compound  symmetry  system  method  remark  result  experiment
TiCo  Pm-3m  (110) surface, 10.4 Å film  GGA-PBEsol  doubtful  E_surf 1.94 J m⁻²  -
In₃Ga₂AlN₆  Cm, no. 8  neutral antisite gallium on the indium sublattice (site 1 of 3), 36-atom cell, chemical potentials of the pure elements  r2SCAN+rVV10  doubtful: it includes the strain energy of another functional's geometry  ΔEf -1.31 eV  -
β-tin(IV) nitride  -  (0001) slab, slab thickness = 8.7 Å  PBE+D3  doubtful: it includes the strain energy of another functional's geometry  E_surf 1.70 J m⁻²  -
diamond-cubic germanium  Fd-3m, no. 227  -  GGA-PBEsol  -  G_Hill 47.59 GPa; VRH-averaged elastic modulus E 115.9 GPa; elastic tensor component C11 115.6 GPa; elastic tensor component C12 45.04 GPa; elastic tensor component C44 58.16 GPa; ν (Hill average) 0.218  shear modulus 56.4 GPa (isotropic-solid value), Young's modulus 131.7 GPa (298 K), C11 129.2 GPa (single crystal, 273 K, high purity), C12 48 GPa (single crystal, 300 K), C44 67.1 GPa (single crystal, 298 K), Poisson's ratio 0.279
WMoTe₄  Cm, no. 8  2D form, 2 monolayers  PBE+D3(BJ)  doubtful  ionization potential 4.70 eV  -
TiNiGe2  Pmn21  (100) surface, 3.9 Å film  GGA-PBEsol  -  E_surf 1.27 J m⁻²  -
CdZnSe₂  P3m1, no. 156  (11-20) slab, slab thickness = 6.2 Å  HSE06@PBE  -  ionization potential 6.46 eV  -
TaMo₄  R-3m, no. 166  (0001) slab, slab thickness = 18.2 Å  SCAN  doubtful: it includes the strain energy of another functional's geometry  E_surf 3.04 J m⁻²  -
HfAl  -  film with its surfaces parallel to the (11-20) planes, about 8 Å thick, with manganese in place of the outermost aluminum  r2SCAN meta-GGA  -  work function φ 3.27 eV  -
B33 ZrNi  Cmcm  (110) surface, 9.3 Å film  r2SCAN meta-GGA  -  DOS near EF (about ±0.2 eV) 0.731 states/eV per atom  -
h-scandium mononitride  P6₃/mmc, no. 194  carbon-on-nitrogen substitution, sublattice concentration 1/16  DFT-LDA  doubtful: it includes the strain energy of another functional's geometry  substitution energy 5.04 eV  -
2H β-gallium(II) selenide  -  2D form, 1-layer-thick film  PBE+D3(BJ)  -  cleaving energy 0.30 J m⁻²  -
MnP-type iridium monosilicide  -  (100) slab, slab thickness = 11.1 Å  DFT-LDA  doubtful: it includes the strain energy of another functional's geometry  E_surf 3.13 J m⁻²  -
NaBiTi₂O₆ (NBT)  R3, no. 146  neutral vacancy on the bismuth sublattice, 40 atoms per supercell  GGA-PBE  -  total magnetic moment per cell 1 μB; largest local spin magnetic moment μ_spin 0.218 μB  -
MoSiC₂  P-4m2, no. 115  aluminum-on-molybdenum substitution, sublattice concentration 1/8  GGA-PBEsol  -  unit-cell edge length a 3.117 Å; lattice parameter c 4.763 Å; average nearest-neighbor distance at the 4-coordinate dopant site 2.028 Å; change in average atomic volume -0.431 %  -
Si3C  P3m1  P substituting for C, 1 in 9  DFT-LDA  doubtful: it includes the strain energy of another functional's geometry  substitution energy -0.68 eV  -
Al₂InB₃As₆  Cm, no. 8  -  PET-OMat-S (machine-learned potential)  -  G_Hill 48.09 GPa; VRH-averaged elastic modulus E 119.7 GPa; highest Γ-point phonon frequency of the simulation cell 612.4 1/cm; ν (Hill average) 0.244; estimated Vickers hardness (empirical correlation) 7.262 GPa; vL (polycrystal) 5.551 km s⁻¹  -
SnPtSe₄  P2/m, no. 10  2D form, 2 monolayers  optB88-vdW  -  ionization potential 5.71 eV  -
NiCuZn₂  P4/mmm, no. 123  (110) slab, slab thickness = 7.7 Å  GGA-PBEsol  -  work function φ 4.58 eV  -
wurtzite gallium(III) nitride  -  neutral gallium self-interstitial, biaxially strained by +0.75% in the (0001) plane, cell of 36 atoms  GGA-PBE  -  largest displacement of a host atom 0.205 Å  -
Ni₃Ga  Pm-3m, no. 221  (111) slab, slab thickness = 8.3 Å  GGA-PBE  -  ⟨dNN⟩ 2.492 Å; vertical distance between the film's topmost and bottommost nuclei 6.406 Å; minimum distance between any two atoms 2.481 Å  -
orthorhombic SrCuO₂  -  phosphorus-on-oxygen substitution (3-fold site), 12.5% P substitution  GGA-PBE  -  DOS near EF (about ±0.4 eV) 0.260 states/eV per atom  -
AlInO₃  R3c, no. 161  -  MACE-MPA-0 (machine-learned potential)  -  bulk elastic modulus 167 GPa  -
Hf₃SiO₈  Immm, no. 71  -  r2SCAN meta-GGA  -  volume per atom 11.3 Å^3/atom  -
HfZrSe2Te2  -  sheet  SevenNet-0 (machine-learned potential)  doubtful: the cell and its end members may not have kept one structure  enthalpy of mixing from the two-dimensional end members HfSeTe and ZrSeTe of the same structure type -0.192 meV/atom  -
NaTaO3  R3c  (11-20) surface, 5.5 Å film  r2SCAN meta-GGA  -  conduction band minimum below the vacuum level 1.70 eV  -
MgGeN2  P3m1  (11-20) surface, 9.6 Å film  GGA-PBEsol  -  E_surf 1.15 J m⁻²  -
ZrTiO4  C2/m  (110) surface, 7.3 Å film  GGA-PBEsol  -  calculated band gap Eg 3.41 eV  bulk ZrTiO4 (alloy, Pbcn): band gap 3.65 eV (diffuse reflectance at room temperature)
MgZnO₂  P3m1, no. 156  lanthanum-on-magnesium substitution (site 2 of 2), sublattice concentration 1/8  GGA-PBEsol  -  calculated largest energy gap near the Fermi level 1.310 eV; calculated gap between the highest occupied and lowest unoccupied levels 0.000 eV  Mg0.5Zn0.5O (alloy): band gap 4.5 eV (film)
W₂S₃Te  P3m1, no. 156  chlorine-on-sulfur substitution (site 3 of 3), sublattice concentration 1/12  rev-vdW-DF2  -  substitution energy 1.50 eV  -
Sc5InN6  C2/m  -  r2SCAN meta-GGA  -  unit-cell edge length a 10.15 Å; lattice parameter b 4.535 Å; lattice parameter c 6.420 Å; crystal density 5.019 g cm⁻³; ⟨dNN⟩ 2.235 Å; lattice angle β of the conventional cell 108.5 deg  -
SnGeSb4Se4Te4  Cm  sheet, 1 layer  rVV10  -  cleaving energy 0.46 J m⁻²  -